Computed values

When orthorhombic ordered W0.6Mo0.4 (space group Fmmm) ((001)-plane biaxial strain: -1%) is calculated with WC, the calculated energy band gap is 0.00 eV.
We ran AM05 on orthorhombic Ti4CN3 (space group Cmmm) and found that its V/N is 9.5 Å³ per atom.
When PdNiSi2 (space group Pmc21) is calculated with r²SCAN (remark: doubtful: it includes the strain energy of another functional's geometry), the heat of formation is -0.48 eV atom⁻¹.
When Nb2S5 (space group Pbam) is calculated with PET-MAD-S 1.6 (machine-learned potential), the heat of formation is -0.78 eV atom⁻¹.
When orthorhombic ordered PdGe0.5Si0.5 (space group Pmn2_1) is calculated with PBEsol, the heat of formation is -0.56 eV atom⁻¹.
We ran TPSS on a freestanding sheet of NbScN2Br2 (remark: doubtful) and found that its EA is 6.07 eV.
When monoclinic CoGe (+2.4% biaxial strain parallel to (001), zero out-of-plane strain) is calculated with LDA, the calculated energy band gap is 0.00 eV. When unstrained CoGe (P213) is measured, the band gap is 0 eV (metallic, no gap).
We ran WC on tetragonal Ti3La2Na2O10 (space group I4/mmm) (at 4 GPa) and found that its average electron effective mass is 0.56 m_0.
We ran PBEsol+D3 on orthorhombic BiNaS2 (space group Cccm) (remark: doubtful: it includes the strain energy of another functional's geometry) and found that its total energy with respect to the I41/amd-ordered phase is -12.04 meV/atom.
When CdSn2ZnO4 (space group Imm2) (at 1.5 GPa) is calculated with rev-vdW-DF2, the V/N is 16.2 Å³ per atom.
We ran LDA on trigonal In2B2N3P (space group P3m1) (at the lattice parameters of Ga2B2N3P) and found that its electronic density of states near the Fermi level (within about 0.2 eV) is 0.273 states/eV per atom.
When tetragonal TaBa2ScO6 (space group P4/mmm) (P4/mmm-type order, 33% pairs of dissimilar atoms) is calculated with HSE06, the calculated energy band gap is 2.38 eV. In the lab, TaBa2ScO6 (Fm-3m) shows a band gap of 4.66 eV (powder, diffuse reflectance).
When monoclinic Nb2TaCN2 (space group Cm) is calculated with SevenNet-l3i5 (machine-learned potential), the lowest Γ-point phonon frequency excluding acoustic modes (imaginary reported as negative) is 141.5 cm⁻¹.
We ran PET-OMAD-S (machine-learned potential) on cubic SnBi (space group Fm-3m) (ε_[110] = +1%, uniaxial) and found that its V/N is 30.7 Å³ per atom.
We ran LDA on orthorhombic MoNb (space group Cmmm) ((100)-plane biaxial strain: +1.5%) and found that its V/N is 16.2 Å³ per atom.
We ran PBEsol on tetragonal Al2Ni9Nb (space group P4/mmm) (ε_[100] = +0.75%, uniaxial) and found that its length of lattice vector c is 10.52 Å, its mass per unit volume is 8.318 g/cc, its ⟨dNN⟩ is 2.486 Å, its smallest first-neighbour distance of niobium is 2.531 Å, its maximum distance from Nb to its first-shell neighbors is 2.544 Å and its mean ε_trans is -0.265 %.